formula & symmetry & case & experiment & theory & result \\
\hline
Li₅Rh₆B₄ (lithium rhodium boride) & P4/mmm & - & - & r²SCAN & average volume per atom 11 Å^3/atom \\
RhSeI & P3m1 & - & - & r2SCAN+D4 & average volume per atom 25 Å^3/atom \\
Li₂₃Mn₁₁SbO₃₆ & C2 & - & - & r2SCAN+U & density ρ 4.05 g/cm3; energy relative to competing phases 12 meV atom⁻¹ \\
FeCoSi (iron cobalt silicide) & P-3m1 & - & - & PBE & density ρ 7.20 g/cm3; energy relative to competing phases 46 meV atom⁻¹; cohesive energy (E_coh) 5.23 eV atom⁻¹; Fermi-level density of states 0.52 per eV per atom \\
Cu2CdS2 & C222 & - & - & r²SCAN & average volume per atom 21 Å^3/atom \\
CaHfSiO₅ & C2/c & - & - & PBE & net magnetic moment μ 0.0 Bohr magnetons per atom \\
AuInSe₂ (gold indium selenide) & Ibam & - & - & HSE06 & calculated electronic band gap 2.1 eV \\
KNbOCl₄ & C2 & - & - & r2SCAN+rVV10 & E_f -2.1 eV atom⁻¹ \\
CsAlTe₂ (cesium aluminum telluride) & I4/mcm & - & - & r2SCAN+rVV10 & E_f -1.0 eV atom⁻¹ \\
LiMnS2 & C2/m & u: 4.0, kelvin: 600 & - & PBEsol+DMFT at 600 K with U = 4 eV, paramagnetic & DMFT-calculated electronic gap of the paramagnet 0.5 eV; largest persistent on-site moment along one axis in the paramagnetic DMFT solution 4.0 μ_B; largest equal-time local moment along one axis in DMFT 4.06 μ_B \\
Mg8Mn2Si5 & I4/m & - & - & r2SCAN+rVV10 & E_f -0.2 eV atom⁻¹ \\
Rb₂NaMoF₆ (rubidium sodium molybdenum fluoride) & P4/mmm & - & - & r2SCAN+U & maximum local magnetic moment 1.70 μ_B; J_s 0.00 T; energetic preference for ferromagnetism over the lowest-lying alternative ordering -17 meV per magnetic atom \\
Cu2ZnSiSe4 & I-4 & - & Cu2ZnSiSe4 (Pmn21): band gap 2.35 eV (roughly, a direct gap, at room temperature, by electrolyte electroreflectance, on a single crystal) & HSE06 & calculated electronic band gap 2.0 eV \\
Rb₂Ba₂U₂O₉ (rubidium barium uranium oxide) & C2 & - & - & r²SCAN & net magnetic moment μ 0.0 Bohr magnetons per atom \\
UPt & Cmcm & - & saturation moment per atom 0.113 μB (CrB type) & r²SCAN & maximum local magnetic moment 2.29 μ_B; J_s 0.00 T; modulus of the electron spin polarization P(E_F) 0.0 %; energetic preference for ferromagnetism over the lowest-lying alternative ordering -13.4 meV per magnetic atom \\
HfO2 & P21212 & - & HfO2 (phase not stated): smallest direct gap 5.9 eV & HSE06 & calculated smallest direct band-gap energy E_g,dir 5.85 eV \\
KLi(N₃)₂ & I4/mcm & - & - & PBEsol & net magnetic moment μ 0.0 Bohr magnetons per atom \\
TlCu₃O₂ (thallium copper oxide) & P-3m1 & - & - & r²SCAN & density ρ 7.31 g/cm3 \\
Ba₂LuGaO₅ (barium lutetium gallium oxide) & Cmcm & - & - & HSE06 & calculated smallest direct band-gap energy E_g,dir 4.57 eV; density ρ 6.80 g/cm3; energy relative to competing phases -10 meV atom⁻¹ \\
Li2Mo3N2S4 & Cm & - & - & r²SCAN & density ρ 4.83 g/cm3; cohesive energy (E_coh) 4.71 eV atom⁻¹ \\
Rb₂MnO₃ (rubidium manganese oxide) & Cmcm & - & - & r2SCAN+U & E_f -1.8 eV atom⁻¹ \\
orthorhombic LaRhO₃ & - & - & volume 12.43 Å³/atom (294 K, diffraction) & r²SCAN & average volume per atom 13 Å^3/atom \\
intermetallic Lu₂YIr & Pnma & - & - & r²SCAN & E_f -0.6 eV atom⁻¹ \\
intermetallic Fe₂NiIrPt & Cm & - & - & r²SCAN & net magnetic moment μ 1.6 Bohr magnetons per atom \\
RbMgAs (rubidium magnesium arsenide) & P-6m2 & - & - & r²SCAN & E_f -0.7 eV atom⁻¹ \\
Ag2S & Cmcm & - & Ag2S (P21/c): density 7.3 g/cm³ (293 to 298 K); Ag2S (α, P21/c): band gap 0.9 eV (bulk, approximate value) & HSEsol & calculated smallest direct band-gap energy E_g,dir 2.00 eV; density ρ 6.74 g/cm3 \\
VBr₃ (vanadium bromide) & Ama2 & - & VBr3 (R-3): formation enthalpy -107 kcal/mol, or -1.16 eV/atom (298 K) & r2SCAN+U+rVV10 & E_f -1.0 eV atom⁻¹ \\
BaAl₂Si₂ (barium aluminum silicide) & Pnma & - & - & r²SCAN & calculated electronic band gap 0.0 eV \\
TlGeBr₃ & Pnma & - & - & r2SCAN+rVV10 & average volume per atom 30 Å^3/atom \\
Rb₃Co₄O₈ (rubidium cobalt oxide) & P1 & - & - & r2SCAN+U & E_f -1.3 eV atom⁻¹ \\
CaBe(CO₃)₂ & C222₁ & - & - & DD-r2SCANH & calculated electronic band gap 10.1 eV \\
TiNi3Rh3B3 & P63mc & - & - & r²SCAN & net magnetic moment μ 0.0 Bohr magnetons per atom \\